Fe5Co2Pd in R3m
functional: HSE06
calculated band gap Eg: 0.00 eV

TiRhCoCd in I-4m2, on the lattice of TiRhCoIn
functional: HSE06
calculated band gap Eg: 0.00 eV

Co3Zn4 in R-3m
functional: WC
calculated band gap Eg: 0.00 eV

SrInAlS4 in P4/nbm
functional: SCAN0
calculated band gap Eg: 4.27 eV

ZnLa2MnO6 in R-3
functional: B3LYP
calculated band gap Eg: 3.78 eV

GaS in Pnnm, started as Pnnm
functional: MVS
calculated band gap Eg: 2.80 eV
measured: GaS (beta, hexagonal layered, P63/mmc): band gap = 2.62 eV (single crystal, 10 K, optical transmission)

Mg4HgPbSe4Te2 in Cm, biaxially strained by -3% in the (010) plane
functional: r2SCAN
calculated band gap Eg: 1.37 eV

LuF3 in Pm-3m, +1.2% uniaxial strain along [001]
functional: HSE06@PBE
calculated band gap Eg: 9.18 eV

PtNi2Ge4 in R-3m, biaxially strained by +1.2% in the (0001) plane
functional: LDA
calculated band gap Eg: 0.00 eV

C9H5N in P-1, biaxially strained by -1.5% in the (001) plane
functional: r²SCAN+rVV10
calculated band gap Eg: 2.99 eV

CSe2 in Cmce, 3 GPa
functional: rVV10
calculated band gap Eg: 1.02 eV

GaAl3BAs5 in R3m, R3m-ordered, unlike-pair fraction 21%
functional: HSE06
calculated band gap Eg: 1.02 eV

C2H6Cl5SeTa in Cmc2_1, 0.5 GPa
functional: HSE06+D3
calculated band gap Eg: 3.28 eV

Y2Pt4InGa in P-3m1
functional: M06-SX
calculated band gap Eg: 0.00 eV

Ir2Ni2Ge3Si in Pm, biaxially strained by -1.5% in the (010) plane
functional: PBEsol
calculated band gap Eg: 0.00 eV

CoSi2 in I4/mcm
functional: OFR2
calculated band gap Eg: 0.00 eV